{"compound": "ZnCd₅S₆", "space_group": "#146", "system": "-1% (0001) biaxial strain", "method": "GGA-PBEsol", "volume [Å³/atom]": 24}
{"compound": "RuNi2Co3", "space_group": "P3m1", "method": "MACE-MPA-0 (machine-learned potential)", "remark": "without LO-TO splitting", "highest zone-center phonon [cm-1]": 256}
{"compound": "Ga₂In₃P₅", "space_group": "#160", "method": "GGA-PBEsol", "hole mass (harmonic mean over directions) [m_e]": 0.159}
{"compound": "BaMn2Sb2", "space_group": "I4/mmm", "system": "on the lattice of BaMn2As2", "method": "GGA-PBEsol", "magnetic moment [μB/atom]": 0.0}
{"compound": "PdSe", "space_group": "Fm-3m", "method": "GGA-PBE", "volume [Å³/atom]": 18, "observed": "PdSe (P42/mbc): volume = 19.50 Å³/atom (153 K, diffraction)"}
{"compound": "TiMnO₃", "space_group": "#161", "method": "r2SCAN meta-GGA", "remark": "doubtful", "electron effective mass [m_e]": 2.72}
{"compound": "Al₄GaInN₆", "space_group": "#156", "method": "mBJ", "theoretical band gap [eV]": 2.3}
{"compound": "Ru₂P", "space_group": "#62", "system": "+1% (001) biaxial strain", "method": "GGA-PBE", "density of states within about 0.4 eV of the Fermi level [states/eV per atom]": 0.928}
{"compound": "AlGaIn₂Sb₄", "space_group": "#6", "method": "GGA-PBE", "remark": "doubtful: it includes the strain energy of another functional's geometry", "formation energy [eV/atom]": -0.1}
{"compound": "α-SnS", "space_group": "Pnma", "system": "-2.4% biaxial strain in the (100) plane", "method": "rVV10", "longest distance from Sn to its first shell of neighbours [Å]": 2.697, "strain normal to the (100) plane [%]": 1.508}
{"compound": "GeHfO3", "space_group": "Pm-3m", "method": "GGA-PBE", "formation energy [eV/atom]": -2.1}
{"compound": "YCs₃Br₆", "space_group": "#225", "system": "6 GPa", "method": "r2SCAN meta-GGA", "electron effective mass [m_e]": 0.73}
{"compound": "α-WO₃", "space_group": "#129", "system": "-4.5% (110) biaxial strain", "method": "MACE-MPA-0 (machine-learned potential)", "remark": "doubtful: the result may have an error that comes from the set-up or the analysis; without LO-TO splitting", "highest zone-center phonon [cm-1]": 838}
{"compound": "NbTaRb₂O₆", "space_group": "#123", "method": "GW (G0W0@PBE)", "theoretical band gap [eV]": 2.5}
{"compound": "Sn₂GeSi", "space_group": "#115", "method": "GFN1-xTB (tight binding)", "bulk modulus [GPa]": 66}
{"compound": "β-GaN", "method": "Stillinger-Weber (force field)", "remark": "without LO-TO splitting", "highest zone-center phonon [cm-1]": 867, "observed": "highest zone-centre phonon = 552 cm⁻¹"}
{"compound": "SnGeSe₂", "space_group": "#166", "system": "+0.75% [11̄00] uniaxial strain", "method": "PET-OMAD-S (machine-learned potential)", "energy relative to the unstrained cell [meV/atom]": 0.241, "uniaxial stress, positive in tension [GPa]": 0.400}
{"compound": "tetragonal GeO₂", "system": "-1.5% [001] uniaxial strain", "method": "GGA-PBEsol", "remark": "without LO-TO splitting", "highest zone-center phonon [cm-1]": 821, "observed": "unstrained GeO2 (rutile-type, P42/mnm): highest zone-centre phonon = 873 cm⁻¹ (300 K, micro-Raman spectroscopy)"}
{"compound": "GeSi5", "space_group": "Cm", "system": "+1.2% biaxial strain in the (001) plane", "method": "GFN1-xTB (tight binding)", "volume [Å³/atom]": 24}
{"compound": "AlInO₃", "space_group": "#161", "method": "PBE0@PBE", "theoretical smallest direct gap [eV]": 4.751}
{"compound": "Sc₂Ge₂Te₅", "space_group": "#164", "method": "vdW-DF-cx", "electron effective mass [m_e]": 0.50}
{"compound": "B2 ZnAu", "system": "sheared by +4.5% between the [001] and [110] axes", "method": "r2SCAN meta-GGA", "lowest optical phonon at the zone centre (negative if imaginary) [cm⁻¹]": 118.1}
{"compound": "TaNb₂TiC₄", "space_group": "#10", "system": "+1.2% [010] uniaxial strain", "method": "GGA-PBEsol", "remark": "without LO-TO splitting", "highest zone-center phonon [cm-1]": 719}
{"compound": "scheelite-type MoSrO₄", "space_group": "#88", "system": "sheared by +3% between the [001] and [110] axes", "method": "GGA-PBE", "energy relative to the unstrained cell [meV/atom]": 1.305, "shear stress [GPa]": 0.911}
{"compound": "MgCo3O4", "space_group": "Cm", "method": "SevenNet-0 (machine-learned potential)", "lowest optical phonon at the zone centre (negative if imaginary) [cm⁻¹]": 88.68}
{"compound": "Zn₃CuO₄", "space_group": "#156", "method": "GGA-PBE", "remark": "doubtful: it includes the strain energy of another functional's geometry", "formation energy [eV/atom]": -1.3}
{"compound": "Co2RuPd2Si5", "space_group": "P4mm", "method": "GGA-PBE", "density of states within about 0.2 eV of the Fermi level [states/eV per atom]": 0.528}
{"compound": "CaSn3O4", "space_group": "Cm", "method": "vdW-DF-cx", "volume [Å³/atom]": 17}
{"compound": "NbZrGe₄", "space_group": "#22", "method": "r2SCAN meta-GGA", "volume [Å³/atom]": 17}
{"compound": "CoMnS", "space_group": "#216", "method": "SevenNet-l3i5 (machine-learned potential)", "volume [Å³/atom]": 13}
{"compound": "AlCu₂Ag", "space_group": "#156", "system": "7.5 GPa", "method": "GGA-PBEsol", "volume [Å³/atom]": 13}
{"compound": "NbVCN", "space_group": "#156", "method": "r2SCAN meta-GGA", "density of states within about 0.2 eV of the Fermi level [states/eV per atom]": 0.506, "mean Fermi velocity [10⁵ m/s]": 3.544}